Calculated properties

## NaBa3TaO6 (R-3c), Na on Ta's site
r2SCAN with HSE06 band edges results
remark: further charges may be stable
number of unpaired electrons per defect of charge 0: 4
number of unpaired electrons per defect of charge -1: 1
number of unpaired electrons per defect of charge -2: 0.00
number of unpaired electrons per defect of charge -3: 1
number of unpaired electrons per defect of charge -4: 0.00

## CaF₂ (Fm3̄m), Y_Ca–v_F complex
PBE0 results
remark: at or just beyond a band edge in HSE06
charge-state transition level (-/2-) referenced to the VBM: 9.98 eV
charge-state transition level (-/2-) under the CBM: 0.24 eV

## RbGe₃TaO₉ (P6̄c2), germanium–tantalum anti-site defect pair, charge: 0
r2SCAN meta-GGA results
formation energy of a close antisite pair: 1.52 eV

## Sb2S6O21 (P-1), (012) surface, ending in O (out of SbSO) over SO (out of SO4), 2 O, Sb (out of SbO), half a plane of O, O (out of SbO), SO, S, 3 O (out of SO4), O, 3 O, O, S2O6, SbS (out of SbSO) and SbSO
r2SCAN+rVV10 results
outward displacement of the outermost O atoms relative to the slab centre: 0.02 Å

## LaPt₂In (101̄3) (P6₃/mmc), In termination above LaPt₂
r2SCAN meta-GGA results
vacuum work function: 3.57 eV

## Ti₂MoC₂ (201̄) (C2/m), Mo termination above Ti₂C₂
r2SCAN meta-GGA results
mean tensile surface stress (τ_11 + τ_22)/2: 1.8 N/m

## α-quartz SiO₂ (P3₂21), C_O–S_O complex
r2SCAN meta-GGA results
remark: C_O–S_O(-1) has rearranged away from the named sites
charge-state transition level (0/-) referenced to the VBM: 3.79 eV

## Ba₂MnS₃ (101) (Pnma), Ba termination above 2 S and BaS, from the bulk band edges
r2SCAN+rVV10 results
electron affinity (EA): 1.19 eV

## Ni₃Al₇ (110) (Im3̄m), a half-occupied layer of Al termination above Ni
r2SCAN meta-GGA results
mean tensile surface stress (τ_11 + τ_22)/2: -0.1 N/m

## C₁₆H₁₃ClO₂S (P1̄), v_Cl, equilibrated with the crystal's decomposition phases
r2SCAN+rVV10 with HSE06 band edges results
defect formation energy at mid-gap: 1.88 eV

## monoclinic ZrO₂, Sm_Zr
r2SCAN with HSE06 band edges results
zero-phonon line energy E_ZPL for capture of an electron by the defect with charge 0: 4.45 eV
Franck-Condon shift d_FC for capture of an electron by a center of charge 0: 1.26 eV
average phonon energy for electron capture in charge state 0: 65 meV
lower-bound Huang-Rhys factor for capture of an electron by the defect with charge 0: 19.3
classical barrier height E_b for radiationless electron capture at defect charge 0: 2.02 eV
emission peak energy for radiative electron capture in charge state 0: 3.19 eV

## Fe(IO₃)₃ (112̄0) (P6₃), a half-occupied layer of Fe termination above O
r2SCAN meta-GGA results
theoretical band gap at the surface: 1.82 eV

## GdBi₂O₄I (102) (P4/mmm), O termination above O and GdBi₂I, from the bulk band edges
HSE06 hybrid DFT results
electron affinity (EA): 3.98 eV

## AlN, diffusion of interstitial arsenic, wurtzite, charge state -1
RPA+ on HSE06's orbitals results
remark: this method missed its lab check
3D migration barrier: 1.66 eV

## fluorite-type PtAl₂ (110), PtAl₂ termination above PtAl₂
r2SCAN meta-GGA results
mean tensile surface stress (τ_11 + τ_22)/2: 0.2 N/m

## Nb₃Se₃S (P6₃/m), random solid solution
r2SCAN meta-GGA results
enthalpy of mixing: 7.4 meV/atom
Ω (regular solution model): 0.069 eV per shared site
density ρ: 6.08 g cm⁻³
(V − V_Vegard)/V_Vegard: 0.1 %

## Sr3YRhO6 (R-3c)
r2SCAN meta-GGA results
cell volume per atom: 14.2 Å³ per atom

## Cu₂ZnSn₀.₂₅Ge₀.₇₅S₄ (Pmn2₁), random solid solution
r2SCAN meta-GGA results
average nearest-neighbor distance d(Sn–S): 2.42 Å
average nearest-neighbor distance d(Ge–S): 2.26 Å

## Cu₀.₅Ni₀.₅Nb₂O₆ (Pbcn), random solid solution
r2SCAN+U results
average nearest-neighbor distance d(Ni–O): 2.07 Å
average nearest-neighbor distance d(Cu–O): 2.07 Å

## NbIrS₄ (Pmn2₁)
r2SCAN+rVV10 results
E_exfol: 21.8 meV Å⁻²
exfoliation energy: 71 meV/atom
monolayer IP: 6.13 eV
electron affinity of an isolated layer: 5.57 eV

## Ba₃Cu₃Sc₄O₁₂ (100) (I4/mcm), 2 O termination above Ba, from the bulk band edges
r2SCAN meta-GGA results
ionization potential (IP): 4.75 eV

## Rh2WO6 (P42/mnm)
r2SCAN meta-GGA results
cell volume per atom: 10.8 Å³ per atom

## BaAl2Se4 (Cccm), (010) surface, ending in half a plane of Ba over Se, from the bulk band edges
HSE06 hybrid DFT results
electron affinity (EA): 0.64 eV

## Ga₈SbAs₇ (F4̄3m), Cr_Ga, Wyckoff position 16e at (0.13, 0.13, 0.13)
HSE06 hybrid DFT results
zero-phonon line for hole capture in charge state -1: 0.68 eV
structural relaxation energy after a defect of charge -1 captures a hole: 0.13 eV
⟨ħω⟩ (h⁺ capture, initial q = -1): 23 meV
S (Huang–Rhys, lower bound) for h⁺ capture at q = -1: 5.6
classical barrier for nonradiative hole capture in charge state -1: 0.60 eV
emission peak energy for radiative hole capture in charge state -1: 0.55 eV

## wurtzite-derived CdGeN₂, N_Cd
r2SCAN with HSE06 band edges results
number of unpaired electrons per defect of charge +3: 0.00
number of unpaired electrons per defect of charge +2: 1
number of unpaired electrons per defect of charge +1: 0.00
number of unpaired electrons per defect of charge 0: 1

## Cu6Zn3Sn3Se4S8 (Cm), (20-1) surface, ending in Cu4Se3S (out of Cu6Se4S2) over Zn3Sn3S6, from the bulk band edges
HSE06 hybrid DFT results
electron affinity (EA): 5.03 eV

## AlB2-type TiB2 (P6/mmm)
r2SCAN meta-GGA results
cell volume per atom: 8.5 Å³ per atom
observed: volume = 8.55 Å³/atom (diffraction)

## Ru₇B₃ (101̄1) (P6₃mc), Ru termination above 3 Ru
r2SCAN meta-GGA results
vacuum work function: 4.16 eV

## WMoS4 (Amm2), Ni on W's site
r2SCAN+rVV10 with HSE06 band edges results
charge-state transition level (+/0) referenced to the VBM: 0.10 eV
charge-state transition level (+/0) under the CBM: 1.43 eV
charge-state transition level (0/-) referenced to the VBM: 0.57 eV
charge-state transition level (0/-) under the CBM: 0.96 eV
charge-state transition level (-/2-) referenced to the VBM: 1.11 eV
charge-state transition level (-/2-) under the CBM: 0.42 eV

## Ba3Mn2IrO9 (R-3m), (10-14) surface, ending in half a plane of O over Mn2O2 and, on the other side, ending in half a plane of O over Ba
r2SCAN meta-GGA results
averaged surface energy E_surf: 0.94 J m-2
average of the principal surface stresses (mean of both faces, tension positive): 0.8 N/m

## murdochite-type Mg₆MnO₈ (100), O termination above Mg₄O₂, from the bulk band edges
r2SCAN+U results
electron affinity (EA): 2.64 eV

## ZnGaPS (112̄0) (R3m), ZnGaPS termination above ZnGaPS, from the bulk band edges
r2SCAN meta-GGA results
ionization potential (IP): 5.76 eV